Computed values

PBEsol run on La2Hf2O5Se2 in #139, +1.5% biaxial strain in the (001) plane finished: computed direct band gap = 1.849 eV
PBE run on Lu2FeAs2 in #36 finished: cell volume per atom = 19.6 Å³/atom
AM05 run on Ba3ZnSe4 in #167 finished: ΔHf = -1.78 eV per atom
SevenNet-0 (machine-learned potential) run on Zr6CSb in R-3 finished: cell volume per atom = 21.2 Å³/atom
PET-MAD-S 1.6 (machine-learned potential) run on rock-salt YP in #225 finished: cell volume per atom = 23.0 Å³/atom [expt.: volume = 22.69 Å³/atom (diffraction)]
PET-MAD-S 1.6 (machine-learned potential) run on ZrTa2SiC4 in #156 (remark: without LO-TO splitting) finished: maximum zone-center phonon frequency (no LO-TO splitting) = 800 cm-1
DD-PBE0 run on NaCdF3 in #161, +1% uniaxial strain along [11-20] finished: computed direct band gap = 8.314 eV, median optical excitation energy = 18.07 eV
vdW-DF-cx run on Mn6FeGaO2 in #225, on the lattice of Mn6FeGaN2 finished: N(E) within ~0.2 eV of EF = 1.216 states/eV per atom, maximum local spin moment = 0.001 μ_B
HSE06+D3 run on CO2 in #60 finished: computed band gap = 8.35 eV
AM05 run on CdZnS2 in Amm2 finished: cell volume per atom = 19.4 Å³/atom
HSE06 run on ordered Zn0.375Cd0.625S in #6 finished: lattice parameter along the a axis = 7.026 angstrom, unit-cell edge length b = 4.021 angstrom, cell parameter along the c axis = 13.42 angstrom, theoretical density = 4.519 g/cm3, mean nearest-neighbour distance = 2.428 angstrom, conventional unit-cell parameter β = 100.4 deg
PET-OMat-S (machine-learned potential) run on Rh3Ni4 in #12 finished: wavenumber of the lowest-lying optical phonon at the Brillouin zone centre (negative if imaginary) = 131.2 cm-1
HSE06 run on Fe2MnNi4 in #44 finished: computed band gap = 0.00 eV
HSE06 run on Cs4TlAs3 in #25 finished: computed band gap = 0.00 eV
PBEsol run on SrH2F4 in Fddd finished: isotropic aggregate VS = 2.234 km s⁻¹, Debye temperature from elastic constants = 324.1 K
PBEsol run on AgCd2GaS4 in Pmn21, -3.6% uniaxial strain along [001], other dimensions held finished: hole effective mass (harmonic mean over directions) = 0.391 m_0, total energy per atom referenced to zero strain = 10.85 meV atom⁻¹, uniaxial normal stress (compression negative) = -3.975 GPa